{"formula": "CaAuP", "sg": "P6_3/mmc, hexagonal", "xc": "r2SCAN meta-GGA", "a-axis lattice constant [Å]": 4.261, "unit cell dimension c [Å]": 7.949, "calculated density [g/cc]": 7.123, "average distance from each atom to its closest neighbor [Å]": 2.694, "lab value": "a = 4.245, c = 7.87 Å (diffraction)"}
{"formula": "Ca4SeSF4", "sg": "C2/m, monoclinic", "xc": "r2SCAN meta-GGA", "a-axis lattice constant [Å]": 14.82, "b lattice parameter [Å]": 3.959, "unit cell dimension c [Å]": 6.861, "calculated density [g/cc]": 3.232, "average distance from each atom to its closest neighbor [Å]": 2.432, "conventional unit cell angle β [deg]": 117.6}
{"formula": "SnGeSTe", "sg": "Pm", "case": "+1% biaxial strain in the (100) plane", "xc": "DFT (PBEsol)", "a-axis lattice constant [Å]": 4.525, "b lattice parameter [Å]": 4.107, "unit cell dimension c [Å]": 5.906, "calculated density [g/cc]": 5.322, "average distance from each atom to its closest neighbor [Å]": 2.674, "smallest first-neighbour distance of tin [Å]": 2.683}
{"formula": "alpha-V2O5", "sg": "Pmmn", "case": "+3% biaxial strain in the (100) plane", "xc": "r2SCAN meta-GGA", "a-axis lattice constant [Å]": 3.475, "b lattice parameter [Å]": 11.86, "calculated density [g/cc]": 3.250, "average distance from each atom to its closest neighbor [Å]": 1.684, "longest V–X distance (X = first-shell neighbor) [Å]": 2.097, "ε⊥ (normal to the (100) plane) [%]": -1.866, "lab value": "V2O5 (Pmmn): a = 3.564, b = 11.512, c = 4.368 Å (292 K, diffraction, on the paper's own axes); unstrained V2O5 (Pmmn): density = 3.357 g/cm³"}
{"formula": "MoCo2", "sg": "Cmcm", "case": "at 10 GPa", "xc": "r2SCAN meta-GGA", "a-axis lattice constant [Å]": 2.567, "b lattice parameter [Å]": 13.11, "unit cell dimension c [Å]": 4.057, "calculated density [g/cc]": 10.40, "average distance from each atom to its closest neighbor [Å]": 2.495, "smallest first-neighbour distance of molybdenum [Å]": 2.491}
{"formula": "SnSi5", "sg": "I-4m2, tetragonal", "xc": "r2SCAN meta-GGA", "a-axis lattice constant [Å]": 3.969, "unit cell dimension c [Å]": 16.95, "calculated density [g/cc]": 3.223, "average distance from each atom to its closest neighbor [Å]": 2.408, "smallest first-neighbour distance of tin [Å]": 2.549, "longest Sn–X distance (X = first-shell neighbor) [Å]": 2.549}
{"formula": "La2PdCu3", "sg": "Pmm2, orthorhombic", "xc": "r2SCAN meta-GGA", "a-axis lattice constant [Å]": 3.895, "b lattice parameter [Å]": 4.289, "unit cell dimension c [Å]": 7.594, "calculated density [g/cc]": 7.524, "average distance from each atom to its closest neighbor [Å]": 2.692}
{"formula": "AgMnInS3", "sg": "P1, triclinic", "case": "+2% isotropic strain within the (001) plane", "xc": "DFT (PBEsol)", "a-axis lattice constant [Å]": 4.042, "b lattice parameter [Å]": 5.772, "unit cell dimension c [Å]": 6.828, "calculated density [g/cc]": 4.535, "average distance from each atom to its closest neighbor [Å]": 2.396, "smallest first-neighbour distance of sulfur [Å]": 2.334}
{"formula": "SrPt4In", "sg": "F-43m", "xc": "r2SCAN meta-GGA", "a-axis lattice constant [Å]": 7.685, "calculated density [g/cc]": 14.38, "average distance from each atom to its closest neighbor [Å]": 2.864}
{"formula": "stannite-type copper zinc tin selenide", "xc": "DFT (PBEsol)", "a-axis lattice constant [Å]": 5.661, "unit cell dimension c [Å]": 11.31, "calculated density [g/cc]": 5.747, "average distance from each atom to its closest neighbor [Å]": 2.417, "smallest first-neighbour distance of tin [Å]": 2.593, "longest Sn–X distance (X = first-shell neighbor) [Å]": 2.593, "lab value": "a = 5.681, c = 11.34 Å (stannite, 300 K), density = 5.67 g/cm³ (stannite, 298 K)"}
{"formula": "Ga6AlAsSb6", "sg": "Imm2, orthorhombic", "xc": "r2SCAN meta-GGA", "a-axis lattice constant [Å]": 4.303, "b lattice parameter [Å]": 30.05, "unit cell dimension c [Å]": 6.052, "calculated density [g/cc]": 5.308, "average distance from each atom to its closest neighbor [Å]": 2.600, "mean nearest-neighbour (NN) distance of gallium for a coordination number of 4 [Å]": 2.634}
{"formula": "Y2Ni2Te", "sg": "P-6m2, hexagonal", "xc": "r2SCAN meta-GGA", "a-axis lattice constant [Å]": 4.024, "unit cell dimension c [Å]": 7.923, "calculated density [g/cc]": 6.318, "average distance from each atom to its closest neighbor [Å]": 2.740, "smallest first-neighbour distance of tellurium [Å]": 3.171, "longest Te–X distance (X = first-shell neighbor) [Å]": 3.171}
{"formula": "Ti6PdIn", "sg": "Pm-3", "xc": "r2SCAN meta-GGA", "a-axis lattice constant [Å]": 5.133, "calculated density [g/cc]": 6.241, "average distance from each atom to its closest neighbor [Å]": 2.578}
{"formula": "MnP-type PdSi", "sg": "Pnma", "case": "-2.4% uniaxial strain along [001]", "xc": "r2SCAN meta-GGA", "a-axis lattice constant [Å]": 5.572, "b lattice parameter [Å]": 3.522, "unit cell dimension c [Å]": 5.991, "calculated density [g/cc]": 7.598, "average distance from each atom to its closest neighbor [Å]": 2.430, "smallest first-neighbour distance of palladium [Å]": 2.430, "lab value": "PdSi (Pnma): a = 5.65, b = 3.4, c = 6.15 Å (powder, X-ray diffraction, on the paper's own axes); unstrained PdSi (Pnma): density = 7.69 g/cm³"}
{"formula": "ordered Sn0.25Si0.25Ge0.5", "sg": "Pmm2, orthorhombic", "case": "uniaxially strained by -0.8% along [100]", "xc": "r2SCAN meta-GGA", "a-axis lattice constant [Å]": 4.082, "b lattice parameter [Å]": 4.135, "unit cell dimension c [Å]": 5.875, "calculated density [g/cc]": 4.891, "average distance from each atom to its closest neighbor [Å]": 2.487, "smallest first-neighbour distance of silicon [Å]": 2.442}
{"formula": "BF2", "sg": "P2_1/c, monoclinic", "case": "at p = 2 GPa", "xc": "r²SCAN+D3(BJ)", "a-axis lattice constant [Å]": 4.511, "b lattice parameter [Å]": 6.153, "unit cell dimension c [Å]": 6.150, "calculated density [g/cc]": 2.354, "average distance from each atom to its closest neighbor [Å]": 1.321, "smallest first-neighbour distance of fluorine [Å]": 1.318, "lab value": "BF2 (P21/c): a = 4.826 Å (single crystal, single-crystal X-ray diffraction, on the paper's own axes); BF2 (monoclinic, P21/c) at ambient pressure: density = 1.92 g/cm³ (calculated from crystal structure)"}